Simulation summary

hexagonal Ta₃MgB₈ (space group P6/mmm) / r²SCAN / E_f -0.59 eV per atom
L12 Mn3Pt (space group Pm-3m) / WC / magnetization M 2.80 μB/atom
orthorhombic HfGeO₄ (space group C222₁) / B3LYP / calculated minimum vertical band gap 6.438 eV
tetragonal PtRuSc₂ (space group P4/mmm), +3% biaxial strain in the (100) plane / HSE (remark: doubtful) / density of states within about 0.2 eV of the Fermi energy 0.183 states/eV per atom / average electron speed at the Fermi level 6.647 10⁵ m/s
cubic Hf₃Si (space group Pm3̄m) / MS-B86bl / average electron speed at the Fermi level 3.733 10⁵ m/s
rhombohedral TbKS₂ (space group R3̄m) / CAM-B3LYP / calculated Eg 5.88 eV
monoclinic Al₂PdCuZr₂ (space group C2/m) / r²SCAN / E_f -0.63 eV per atom
cubic Hg₃MgTe₄ (space group P4̄3m) / HSE / calculated Eg 0.70 eV
orthorhombic PdLu (space group Cmcm), on the lattice of YPd / r²SCAN (remark: without LO-TO splitting) / highest optical phonon frequency at Γ 131 cm⁻¹
monoclinic Zn₂PbSnSeTe₃ (space group Pm) / SevenNet-l3i5 (machine-learned potential) / Voigt–Reuss–Hill shear modulus 11.19 GPa / Young's modulus E in the Hill approximation 30.22 GPa / VRH Poisson's ratio 0.350 / longitudinal acoustic velocity (polycrystalline average) 2.844 km s⁻¹ / S-wave velocity of the polycrystalline material 1.366 km s⁻¹ / elastic-constant Debye temperature TD 144.3 K
rhombohedral LuH₂I (space group R3̄m) / r²SCAN+D3(BJ) (remark: doubtful) / lowest optical phonon frequency at Γ (imaginary shown as negative) 38.22 cm⁻¹
tetragonal Cs₂SiClBr₅ (space group I4mm) / r²SCAN (remark: without LO-TO splitting) / highest optical phonon frequency at Γ 380 cm⁻¹
AlSnTe3 (space group P-31m), +2% biaxial strain in the (0001) plane / r²SCAN+rVV10 / strain along the (0001) plane normal -1.200 %
half-Heusler NiTiSb / r²SCAN / density of states within about 0.2 eV of the Fermi energy 0.999 states/eV per atom / average electron speed at the Fermi level 2.666 10⁵ m/s / Drude ħω_p (rms average over x, y and z) 3.631 eV / product of resistivity and electron mean free path, averaged over directions 11.43 10⁻¹⁶ Ω m²
rhombohedral La₂MgGeO₆ (space group R3̄), at 15 GPa / PET-OMAD-S (machine-learned potential) / lowest optical phonon frequency at Γ (imaginary shown as negative) 108.5 cm⁻¹
Mg2Nb2Ti (space group I4/mmm), on the lattice of Mg2Hf2Ti / r²SCAN (remark: without LO-TO splitting) / highest optical phonon frequency at Γ 252 cm⁻¹
rhombohedral PtFe₂Mn (space group R3̄m) / GGA-PBEsol (remark: not the ground state) / volume per atom 12.9 A^3/atom
monoclinic Cu₃SrBa₂O₆ (space group C2/m), +1.6% biaxial strain in the (100) plane / PET-OMAD-S (machine-learned potential) / lowest optical phonon frequency at Γ (imaginary shown as negative) 94.72 cm⁻¹
Ru2O2IBr3 (space group P1) / DFT-LDA / density of states within about 0.2 eV of the Fermi energy 0.346 states/eV per atom
orthorhombic Ti₃ZrN₂ (space group Amm2) / HISS / density of states within about 0.2 eV of the Fermi energy 0.339 states/eV per atom
orthorhombic V₂ZnO₆ (space group Amm2) / MACE-MPA-0 (machine-learned potential) / lowest optical phonon frequency at Γ (imaginary shown as negative) 70.41 cm⁻¹
tetragonal AlCoTi (space group I4mm), -1% uniaxial strain along [001] / r²SCAN / calculated Eg 0.00 eV
tetragonal RuTi₃ (space group P4/mmm) / rVV10 / calculated Eg 0.00 eV
tetragonal Pt₃V₂ (space group I4/mmm) / optB86b-vdW / volume per atom 14.3 A^3/atom
rhombohedral ZnPb₆S₂Se₅ (space group R3m) / HSE / volume per atom 35.1 A^3/atom
Zr4TiV3As4 (space group C2/m) / PET-MAD-S 1.6 (machine-learned potential) / volume per atom 17.0 A^3/atom
kesterite-type ZnCu₂GeS₄, +3% biaxial strain in the (100) plane, other dimensions held / GGA-PBEsol / calculated Eg 0.37 eV [experimental value: unstrained ZnCu2GeS4 (I-4): band gap 2.07 eV (300 K, optical transmission)]
rhombohedral PbPdF₆ (space group R3̄), -2% biaxial strain in the (0001) plane / HSE12s+SOC (remark: doubtful: it relaxed to a cell whose proportions differ from the given one's by over 8%) / calculated minimum vertical band gap 3.658 eV / E_strained − E_unstrained 0.348 meV per atom / average in-plane stress (tensile positive) -0.133 GPa
hexagonal TiWS₂Se₂ (space group P6̄m2) / rVV10 / E_f -0.87 eV per atom
orthorhombic Si₂CN₄ (space group Aea2), +2.4% uniaxial strain along [100] / HSE / calculated Eg 5.74 eV
ZnIn4P4S (space group R3m) / HSE (remark: without LO-TO splitting) / highest optical phonon frequency at Γ 359 cm⁻¹
monoclinic TiZrHfMg₃N₆ (space group C2) / GGA-PBEsol / E_f -1.48 eV per atom